Computed values

crystal  space group  system  functional  remark  result  measured
chalcopyrite AgGaS2  I-42d  -1.5% uniaxial strain along [001]  N12  without LO-TO splitting  highest-frequency Γ mode without LO–TO splitting 360 cm⁻¹  unstrained AgGaS2 (I-42d): highest zone-centre phonon = 368.3 cm⁻¹ (E(TO) mode)
YAlO₂S  P4mm  at the lattice parameters of BiAlO₂S  LDA  -  calculated band gap E_g 2.9 eV  -
Ca₂BrF₃  Pn3̄m  -  r²SCAN  -  formation energy per atom -3.4 eV per atom  -
BaYAu₂  P4/mmm  -  PBEsol  -  formation energy per atom -0.7 eV per atom  -
Ca₂VO₃  Immm  -0.8% strain applied along the [010] axis  HLE16  -  maximum spin magnetic moment on a single atom 2.874 μ_B  -
TaMo7  Cmmm  -  PBEsol  -  bulk resistivity at room temperature 5 μΩ·cm  -
Mo2Co3Pt  P-6m2  -  MACE-MPA-0 (machine-learned potential)  -  formation energy per atom 0.1 eV per atom  -
Sc₂VZn  P4/mmm  -  RPA@r2SCAN  not the ground state; doubtful  formation energy per atom 0.0 eV per atom  -
CdZn4Se4Te  R3m  -1.6% biaxial strain in the (11-20) plane  r²SCAN  -  strain perpendicular to the (112̄0) plane 1.333 %  -
Y₃PtGa₃Si₂  P6̄2m  -  r²SCAN  -  V/N 19 Å³ per atom  -
Ti₄RuAlC₂  P6̄m2  -  PBEsol  -  V/N 13 Å³ per atom  -
Zr2MoAu  Fm-3m  -  PBEsol  -  min. optical phonon freq. at Γ (imag. as negative) 125.9 cm⁻¹; total EPC strength λ 0.422; electronic mean free path ℓ at 300 K 5.054 nm  -
Sr2Cu  Pnnm  -  HISS  -  bulk modulus B 17 GPa  -
GaAl3As2BiSb  Cm  -  r²SCAN  -  lattice parameter a 14.03 Å; unit cell dimension b 4.213 Å; unit-cell edge length c 7.298 Å; density 4.934 g/cc; average nearest-neighbor distance 2.526 Å; angle between the a and c axes of the conventional cell 99.97 °  -
Ca₄Cu₄SbAs₃  I4mm  at 10 GPa  r²SCAN  -  min. optical phonon freq. at Γ (imag. as negative) 75.31 cm⁻¹  -
Ta3VW4  Cmmm  -  r2SCAN+D3(BJ)-ATM  -  V/N 16 Å³ per atom  -